Within PBEsol, Se (Pmma, #51) (+2.4% biaxial strain in the (100) plane) is found to have a maximum first-shell Se–neighbour separation r_max of 2.942 Å and an ε⊥ (normal to the (100) plane) of -2.874 %.
rhombohedral Bi (R-3m, #166) was studied in vdW-DF, where its volume equals 41.0 A^3/atom. Experimentally, it has a volume of 35.39 Å³/atom (diffraction).
A nanosheet of ZnGeCl6 was studied in LDA (remark: doubtful), where its electron band mass equals 2.46 m_0.
Fe2Mn (Fmmm, #69) (+0.8% biaxial strain in the (010) plane) was studied in PBE, where its net magnetization equals 1.70 μB per atom.